First-principles data

With r²SCAN+D3(BJ)-ATM, we obtain for RhPt₃ (space group No. 221) an energy of formation of -0.01 eV per atom.

In the lab, BaZnSi (P63/mmc) shows a volume of 26.90 Å³/atom (diffraction). With GGA-PBEsol, we obtain for BaZnSi (space group No. 187) a volume of 25.7 Å³ per atom.

Experimentally, MnPt3 (Pm-3m) has an ordered moment of 3.6 μB (Cu3Au type, for Mn, 77 K, atomically ordered). With LDA+SOC, we obtain for L12 MnPt3 (space group Pm-3m) a density of states within about 0.2 eV of the Fermi level of 0.916 states/eV per atom, a largest spin moment on one atom of 3.553 μB and a largest orbital moment on one atom, in size of 0.022 μB.

Calculations on LuAlBr₄Cl₂ (space group No. 5) with optB88-vdW yield a volume of 28.5 Å³ per atom.

With DFT-LDA, we obtain for LaPt₂GaGe (space group No. 107) an energy of formation of -0.91 eV per atom.

With optB86b-vdW, we obtain for Zr₂InS₄ (space group No. 10) a volume of 25.0 Å³ per atom.

With DFT-LDA, we obtain for Na₄Br₃I (space group No. 221) a hole mass (harmonic mean over directions) of 0.791 m_e.

Calculations on Hf₃Al₅B (space group No. 155) with OFR2 yield a volume of 16.1 Å³ per atom.

With PBEsol+D3, we obtain for fluorite-type AuIn₂ (uniaxial [110] strain of +1.5%) a lowest optical phonon at the zone centre (negative if imaginary) of 120.4 cm⁻¹.

Calculations on CaPdSi (space group No. 129) with MACE-MPA-0 (machine-learned potential) yield an energy of formation of -0.71 eV per atom.

With GGA-PBEsol, we obtain for Co4N (space group Pm-3m) (+2.4% biaxial strain in the (001) plane) a lowest optical phonon at the zone centre (negative if imaginary) of 83.34 cm⁻¹.

With r²SCAN, we obtain for La₃NOSe₂ (space group No. 12) a hole mass (harmonic mean over directions) of 1.417 m_e and a highest zone-centre vibration of the computed cell of 525.8 cm⁻¹.

With HSE, we obtain for MgZn₄Te₂Se₃ (space group No. 8) (remark: doubtful: it includes the strain energy of another functional's geometry) an energy of formation of -0.85 eV per atom.

With PET-OMAD-S (machine-learned potential), we obtain for Na₂Te₅ (space group No. 12) (remark: doubtful: it relaxed to a cell whose proportions differ from the given one's by over 8%) a lowest optical phonon at the zone centre (negative if imaginary) of 32.25 cm⁻¹.

With GGA-PBEsol, we obtain for La₆MnZnN₂ (space group No. 139) (remark: without LO-TO splitting) a top optical phonon of 376 cm⁻¹.

With GGA-PBEsol, we obtain for Sc₂ZnO₄ (space group No. 160) a long-wavelength refractive index (mean over directions) of 2.133 and a birefringence (extraordinary less ordinary index) of -0.047.